DFT results

CdSnS2 (Pmm2), on the lattice of PbSnS2
functional: LAK
density of states N(E) averaged over approximately E_F ± 0.2 eV: 0.113 states/eV per atom

tetragonal Sr₂TiRuO₆ (I4/m), under biaxial strain of +2.4% in the (001) plane, other dimensions fixed
functional: rev-vdW-DF2
density of states N(E) averaged over approximately E_F ± 0.2 eV: 0.280 states/eV per atom
spin polarization near the Fermi level: -69.85 %
largest on-site spin moment: 1.379 Bohr magnetons

orthorhombic ordered CdSe₀.₅S₀.₅ (Pmn2₁), (001)-plane biaxial strain: +1%
functional: GGA-PBE
distance from Se to its farthest first-shell neighbor: 2.688 Å
strain component in the direction normal to (001): -1.414 %

trigonal In₂GaN₂Sb (P3m1)
functional: PET-MAD-S 1.6 (machine-learned potential)
elastic stiffness constant C11: 145.5 GPa
elastic stiffness constant C12: 69.84 GPa
elastic stiffness constant C13: 13.23 GPa
elastic stiffness constant C33: 105.2 GPa
elastic stiffness constant C44: -1.13 GPa

Sn4S7Se (R3m)
functional: MACE-MPA-0+D3(BJ) (machine-learned potential)
volume: 23 Å³ per atom

orthorhombic WRe₇ (Pmmm)
functional: PET-OMat-S (machine-learned potential)
VRH shear modulus G: 139.1 GPa
VRH-averaged elastic modulus E: 365.7 GPa
isotropic Poisson ratio (VRH): 0.314
longitudinal sound velocity v_l (polycrystalline): 5.039 km/s
transverse sound velocity v_t of the polycrystalline aggregate: 2.623 km/s
Debye temperature from elastic wave velocities: 352.2 K

monoclinic ordered Ga₀.₂₅Al₀.₇₅N (Cm)
functional: LDA
calculated bandgap: 3.7 eV
measured: Ga0.25Al0.75N (alloy, P63mc): band gap 5.2 eV (film, doped, 295 K, photoluminescence)

trigonal ordered Ge₀.₇₅Si₀.₂₅ (P3m1), under uniaxial strain of -1% in the [0001] direction
functional: GGA-PBE
remark: without LO-TO splitting
highest Γ-point phonon frequency: 388 cm^-1

cubic Mn (Fm-3m), fcc (A1) input geometry
functional: MACE-MPA-0 (machine-learned potential)
volume: 11 Å³ per atom
measured: Mn (I-43m): volume 12.21 Å³/atom (298 K, diffraction)

KYAg8 (C2/m)
functional: GGA-PBE
average distance from the K site to its 20 nearest neighbors: 3.758 Å

rhombohedral ScInO₃ (R32), (0001)-plane biaxial strain: +1%
functional: GGA-PBE
volume: 13 Å³ per atom

tetragonal BeZnSe₂ (I-42d)
functional: GGA-PBE
ΔE_f: -0.7 eV/atom

orthorhombic Ta₂TiMoS₈ (Pmm2)
functional: rev-vdW-DF2
volume: 19 Å³ per atom

2H-Si₀.₅Ge₀.₅
functional: GGA-PBE
calculated direct gap E_g,dir: 0.366 eV

tetragonal Hf₂Zr₄Ni₃Pt₃Ge₆ (P-4m2), under +1.5% shear between [100] and [001]
functional: GGA-PBEsol
average nearest-neighbour interatomic distance: 2.565 Å
shortest bond length from Pt to its first coordination sphere: 2.601 Å
distance from Pt to its farthest first-shell neighbor: 2.654 Å

monoclinic PbCa₃O₄ (C2/m)
functional: HSE06@PBE
calculated bandgap: 3.5 eV

orthorhombic V₄CN₃ (Pmmm)
functional: GFN1-xTB (tight binding)
softest optical mode frequency at q = 0 (negative if unstable): 75.31 cm^-1

NiAs-type ScTe (P6₃/mmc)
functional: GGA-PBE
density of states N(E) averaged over approximately E_F ± 0.2 eV: 0.767 states/eV per atom
Fermi velocity averaged over the Fermi surface: 3.220 10⁵ m/s

trigonal ordered InSe₀.₇₅S₀.₂₅ (P3m1)
functional: vdW-DF-C09
ΔE_f: -0.5 eV/atom

eta-Cu₂In, at a pressure of 6 GPa
functional: PET-OMat-S (machine-learned potential)
volume: 15 Å³ per atom

orthorhombic Pt₃Cu (Pmmm), under uniaxial strain of -1.2% in the [001] direction
functional: GGA-PBE
a-axis lattice constant: 2.768 Å
cell parameter along the b axis: 3.934 Å
c-axis lattice parameter: 5.417 Å
density ρ: 18.26 g/cm³
average nearest-neighbour interatomic distance: 2.681 Å
shortest bond length from Pt to its first coordination sphere: 2.653 Å

cubic CsCaH₃ (Pm-3m), under biaxial strain of +2% in the (111) plane, other dimensions fixed
functional: LDA
CBM effective mass: 0.43 mₑ

orthorhombic WTa₃O₈ (Cmmm)
functional: MACE-MPA-0 (machine-learned potential)
remark: doubtful: it relaxed to a cell whose proportions differ from the given one's by over 8%; without LO-TO splitting
highest Γ-point phonon frequency: 616 cm^-1

rhombohedral La₂RuAlO₆ (R-3)
functional: GGA-PBE
volume: 12 Å³ per atom